Simulation summary

When orthorhombic Ag2CdVS2Te2 (Fmm2, #42) is calculated with GGA-PBEsol (remark: without LO-TO splitting), the ω_max(Γ) is 411 1/cm. We ran r²SCAN on tetragonal Ba3Cr2S6 (I4/mmm, #139) (remark: without LO-TO splitting) and found that its ω_max(Γ) is 396 1/cm. We ran PET-OMat-S (machine-learned potential) on Mo2Si3C5 (R3m) (+2% biaxial strain in the (0001) plane) (remark: without LO-TO splitting) and found that its ω_max(Γ) is 805 1/cm. We ran GGA-PBEsol on rock salt potassium fluoride (-0.8% biaxial strain in the (111) plane) (remark: without LO-TO splitting) and found that its ω_max(Γ) is 188 1/cm. As measured, unstrained KF (Fm-3m) has a highest zone-centre phonon of 185.8 cm⁻¹. We ran GGA-PBEsol on rhombohedral Li2CdSnBr6 (R3, #146) (remark: without LO-TO splitting) and found that its ω_max(Γ) is 241 1/cm. When tetragonal CdIn2SiN4 (I-42m, #121) (at 10 GPa) is calculated with r²SCAN (remark: without LO-TO splitting), the ω_max(Γ) is 842 1/cm. When tetragonal AgZnSbO4 (I-4, #82) is calculated with r²SCAN (remark: without LO-TO splitting), the ω_max(Γ) is 744 1/cm. When tetragonal ScPdIn5 (P4/mmm, #123) is calculated with PET-OMAD-S (machine-learned potential) (remark: without LO-TO splitting), the ω_max(Γ) is 188 1/cm. When cubic Zr3MnO (Pm-3m, #221) is calculated with HISS (remark: without LO-TO splitting), the ω_max(Γ) is 513 1/cm. We ran GGA-PBEsol on kesterite copper zinc tin selenide (I-4, #82) (+1% biaxial strain in the (100) plane, other dimensions held) (remark: without LO-TO splitting) and found that its ω_max(Γ) is 215 1/cm. Experiment gives unstrained Cu2ZnSnSe4 (I-4) a highest zone-centre phonon of 236 cm⁻¹ (powder, Raman). When monoclinic lanthanum zirconium oxide (C2/m, #12) is calculated with GGA-PBEsol (remark: without LO-TO splitting), the ω_max(Γ) is 773 1/cm. When rhombohedral Ba2ScBiO6 (R-3, #148) (+1% biaxial strain in the (0001) plane) is calculated with HSE (remark: without LO-TO splitting), the ω_max(Γ) is 716 1/cm. When monoclinic Mg5TaO6 (C2/m, #12) is calculated with MACE-MPA-0 (machine-learned potential) (remark: without LO-TO splitting), the ω_max(Γ) is 623 1/cm. When B2 MnPd (Pm-3m) (+2.4% biaxial strain in the (001) plane, other dimensions held) is calculated with r²SCAN (remark: not the ground state; without LO-TO splitting), the ω_max(Γ) is 185 1/cm. We ran r²SCAN on tetragonal Cu4P (I4/m, #87) (on the lattice of Cu4As) (remark: without LO-TO splitting) and found that its ω_max(Γ) is 195 1/cm. When cubic ScNiSn (F-43m, #216) is calculated with PET-OMAD-S (machine-learned potential) (remark: without LO-TO splitting), the ω_max(Γ) is 222 1/cm. When hexagonal MnMoN2 (P63/mmc, #194) is calculated with HSE (remark: not the ground state; without LO-TO splitting), the ω_max(Γ) is 743 1/cm. We ran r²SCAN on monoclinic cobalt diarsenide (-1% uniaxial strain along [010]) (remark: without LO-TO splitting) and found that its ω_max(Γ) is 328 1/cm. When monoclinic MgCd2ZnSO3 (Pm, #6) is calculated with HSE12s (remark: without LO-TO splitting), the ω_max(Γ) is 543 1/cm. When rhombohedral SrIn3 (R-3m, #166) is calculated with PET-OMat-S (machine-learned potential) (remark: doubtful: it relaxed to a cell whose proportions differ from the given one's by over 8%; without LO-TO splitting), the ω_max(Γ) is 125 1/cm. When rhombohedral Al7P5Sb2 (R3m, #160) is calculated with GGA-PBEsol (remark: without LO-TO splitting), the ω_max(Γ) is 460 1/cm. We ran rVV10 on monoclinic HfTeSe (C2/m, #12) (at 6 GPa) (remark: without LO-TO splitting) and found that its ω_max(Γ) is 211 1/cm. We ran r²SCAN on monoclinic Cd4Hg2Se2TeS3 (C2, #5) (at 2 GPa) (remark: without LO-TO splitting) and found that its ω_max(Γ) is 284 1/cm. We ran LDA on CaYPt2 (P4/mmm) (+1.5% uniaxial strain along [001], other dimensions held) (remark: without LO-TO splitting) and found that its ω_max(Γ) is 239 1/cm.